Simulation summary

1. B5N3P2 (R3m), neutral P antisite on the N site (P_N) (site 1 of 3), supercell of 40 atoms: DFT-HSE06 calculated maximum bandgap in the neighbourhood of the Fermi energy 0.778 eV, calculated ε(lowest unoccupied) − ε(highest occupied) 0.778 eV
2. AgNCO (Cmcm), Cu on the Ag site (Cu_Ag), 12.5% Cu-doped: PBEsol+D3 calculated maximum bandgap in the neighbourhood of the Fermi energy 2.104 eV, calculated ε(lowest unoccupied) − ε(highest occupied) 2.104 eV; vs experiment: undoped AgNCO (Cmcm): optical gap 4.0 eV (optical)
3. CsYIn2Cl6 (R3), neutral In vacancy (V_In) (site 1 of 2), supercell of 30 atoms: DFT-HSE06 calculated maximum bandgap in the neighbourhood of the Fermi energy 2.930 eV, calculated ε(lowest unoccupied) − ε(highest occupied) 0.703 eV, total spin moment per cell 1 Bohr magnetons, largest atomic spin magnetic moment 0.435 Bohr magnetons
4. ordered Mg0.625Zn0.375O (P2/m), Ag on the Mg site (Ag_Mg) (site 3 of 3), 1/10 substitution: r2SCAN-L calculated maximum bandgap in the neighbourhood of the Fermi energy 1.409 eV, calculated ε(lowest unoccupied) − ε(highest occupied) 0.027 eV
5. Na2YAgI6 (R3): DFT (LDA) calculated maximum bandgap in the neighbourhood of the Fermi energy 2.873 eV, calculated ε(lowest unoccupied) − ε(highest occupied) 2.873 eV
6. alpha-PbO2-type GeO2, Pb on the Ge site (Pb_Ge), 1/8 substitution: r2SCAN+rVV10 calculated maximum bandgap in the neighbourhood of the Fermi energy 2.097 eV, calculated ε(lowest unoccupied) − ε(highest occupied) 2.097 eV; vs experiment: undoped GeO2 (rutile, P42/mnm): band gap 4.68 eV
7. ordered W0.25Mo0.75S1.5Te0.5 (Pm), neutral Mo vacancy (V_Mo) (site 3 of 3), supercell of 24 atoms: revM06 calculated maximum bandgap in the neighbourhood of the Fermi energy 2.395 eV, calculated ε(lowest unoccupied) − ε(highest occupied) 2.395 eV
8. BeHg3Te4 (P-43m), neutral Be vacancy (V_Be), supercell of 32 atoms: MS1 calculated maximum bandgap in the neighbourhood of the Fermi energy 0.342 eV, calculated ε(lowest unoccupied) − ε(highest occupied) 0.000 eV
9. ordered Ba0.25Sr0.5Ca0.25Se (P2/m), Sb on the Se site (Sb_Se) (next to 2 Ba, 1 Ca and 3 Sr), 1/16 substitution: DFT-HSE06 (remark: doubtful) calculated maximum bandgap in the neighbourhood of the Fermi energy 1.231 eV, calculated ε(lowest unoccupied) − ε(highest occupied) 0.816 eV
10. Pb2CdSnSe4 (R-3m): DD-r2SCANH calculated maximum bandgap in the neighbourhood of the Fermi energy 0.673 eV, calculated ε(lowest unoccupied) − ε(highest occupied) 0.673 eV
11. ordered Sn0.4Ge0.6Se0.8Te0.2 (Cm), neutral Sn vacancy (V_Sn) (next to 5 Se and 1 Te), supercell of 30 atoms: B3PW91 calculated maximum bandgap in the neighbourhood of the Fermi energy 0.439 eV, calculated ε(lowest unoccupied) − ε(highest occupied) 0.000 eV
12. ordered Mg0.5Cd0.25Zn0.25O (P4/mmm), neutral Mg vacancy (V_Mg) (site 2 of 2), supercell of 32 atoms: PBEsol+D3(BJ) (remark: doubtful: the moment doesn't fit the electron count, so bands are partly filled on this k-mesh) calculated maximum bandgap in the neighbourhood of the Fermi energy 1.190 eV, calculated ε(lowest unoccupied) − ε(highest occupied) 0.000 eV
13. Ag4CdGe2S7 (Cc), Ga on the Ge site (Ga_Ge) (site 1 of 2), 1/4 substitution: DFT-HSE06 calculated maximum bandgap in the neighbourhood of the Fermi energy 1.721 eV, calculated ε(lowest unoccupied) − ε(highest occupied) 0.000 eV
14. α-NiMoO4, Pt on the Ni site (Pt_Ni) (site 2 of 2), 1/4 substitution: DFT-HSE06 calculated maximum bandgap in the neighbourhood of the Fermi energy 2.636 eV, calculated ε(lowest unoccupied) − ε(highest occupied) 2.636 eV, total spin moment per cell 6 Bohr magnetons, largest atomic spin magnetic moment 1.730 Bohr magnetons; vs experiment: undoped NiMoO4 (C2/m): band gap 2.2 eV
15. AgAlS2 (P3m1), Bi on the Ag site (Bi_Ag), 1/9 substitution: DFT-HSE06 calculated maximum bandgap in the neighbourhood of the Fermi energy 0.719 eV, calculated ε(lowest unoccupied) − ε(highest occupied) 0.704 eV, total spin moment per cell 2 Bohr magnetons, largest atomic spin magnetic moment 0.424 Bohr magnetons; vs experiment: undoped AgAlS2 (chalcopyrite, I-42d): band gap 3.13 eV
16. Ag2VAsO6 (P-1), K substituting for Ag (3-fold site), 1 in 8: DFT (LDA) calculated maximum bandgap in the neighbourhood of the Fermi energy 1.274 eV, calculated ε(lowest unoccupied) − ε(highest occupied) 1.274 eV
17. ordered Ge4RuAs0.5P3.5 (P1), pair in the close arrangement: r2SCAN+D3(BJ)-ATM calculated maximum bandgap in the neighbourhood of the Fermi energy 1.257 eV, calculated ε(lowest unoccupied) − ε(highest occupied) 1.257 eV
18. β-B3Si, Cl on the B site (Cl_B) (site 2 of 4), 1/48 substitution: DFT-HSE06 (remark: doubtful) calculated maximum bandgap in the neighbourhood of the Fermi energy 0.749 eV; vs experiment: undoped B3Si (Imma): band gap 2.0 eV (diffuse reflectance)
19. SnB2TiO6 (R-3), Ta substituting for Ti, 1 in 4: LAK (remark: doubtful: the cells may differ in a second way, such as a distortion that only some of them made, so their differences needn't come from the stated change) calculated maximum bandgap in the neighbourhood of the Fermi energy 2.576 eV
20. WO3 (Pbcn): B3PW91 calculated maximum bandgap in the neighbourhood of the Fermi energy 2.958 eV, calculated ε(lowest unoccupied) − ε(highest occupied) 2.958 eV; vs experiment: WO3 (P21/c): band gap 2.6 eV
21. Cr3AgO8 (P-1), neutral interstitial Cu atom (Cu_i), supercell of 36 atoms: DFT-HSE06 (remark: doubtful) calculated maximum bandgap in the neighbourhood of the Fermi energy 1.284 eV
22. Ba2InTaO6 (Fm-3m), Ca on the Ba site (Ca_Ba), 25% Ca-doped: r2SCAN+rVV10 calculated maximum bandgap in the neighbourhood of the Fermi energy 4.725 eV, calculated ε(lowest unoccupied) − ε(highest occupied) 4.725 eV
23. NaAlPH (P63mc), neutral P vacancy (V_P), supercell of 72 atoms: DFT (LDA) (remark: doubtful) calculated maximum bandgap in the neighbourhood of the Fermi energy 1.220 eV
24. Na2MnSiSe4 (P-4), neutral Si vacancy (V_Si), supercell of 32 atoms: DFT-HSE06 calculated maximum bandgap in the neighbourhood of the Fermi energy 1.829 eV, calculated ε(lowest unoccupied) − ε(highest occupied) 0.721 eV, total spin moment per cell 0.000 Bohr magnetons, largest atomic spin magnetic moment 4.106 Bohr magnetons
25. AlVO4 (Pnc2), S on the O site (S_O) (next to 2 Al and 1 V), 1/16 substitution: DD-RSH-CAM calculated maximum bandgap in the neighbourhood of the Fermi energy 3.405 eV, calculated ε(lowest unoccupied) − ε(highest occupied) 3.405 eV
26. Rb2SbF5 (Cmcm): DFT-HSE06 calculated maximum bandgap in the neighbourhood of the Fermi energy 6.050 eV, calculated ε(lowest unoccupied) − ε(highest occupied) 6.050 eV
27. Mg2HfZrN4 (P2/m): AM05 calculated maximum bandgap in the neighbourhood of the Fermi energy 1.054 eV, calculated ε(lowest unoccupied) − ε(highest occupied) 1.054 eV
28. CoAlCl6, neutral Cl vacancy (V_Cl) in a sheet, supercell of 32 atoms: HISS (remark: doubtful: the cells may be in different spin or electronic states, so their differences needn't come from the stated change) calculated maximum bandgap in the neighbourhood of the Fermi energy 1.217 eV, calculated ε(lowest unoccupied) − ε(highest occupied) 1.217 eV, total spin moment per cell 13 Bohr magnetons, largest atomic spin magnetic moment 3.111 Bohr magnetons
29. Ba2Ca2PBiO (I4mm), Rb on the Ba site (Rb_Ba) (6-fold site), 1/10 substitution: DFT-PBEsol calculated maximum bandgap in the neighbourhood of the Fermi energy 0.348 eV, calculated ε(lowest unoccupied) − ε(highest occupied) 0.000 eV
30. Pb3CdSnS5 (Cm), neutral interstitial H atom (H_i), supercell of 30 atoms: DFT-HSE06 calculated maximum bandgap in the neighbourhood of the Fermi energy 0.874 eV, calculated ε(lowest unoccupied) − ε(highest occupied) 0.000 eV
31. double perovskite Sr2AlNbO6, Ru on the Al site (Ru_Al), 1/4 substitution: DD-RSH-CAM (remark: doubtful) calculated maximum bandgap in the neighbourhood of the Fermi energy 2.983 eV
32. SrRu2O6 (P-31m), Fe substituting for Ru, 1 in 6: r2SCAN50 calculated maximum bandgap in the neighbourhood of the Fermi energy 4.237 eV, calculated ε(lowest unoccupied) − ε(highest occupied) 4.237 eV, total spin moment per cell 0.000 Bohr magnetons, largest atomic spin magnetic moment 3.629 Bohr magnetons; vs experiment: undoped SrRu2O6 (P-31m): band gap 0.4 eV (single crystal, 10 K, Ru L3 RIXS)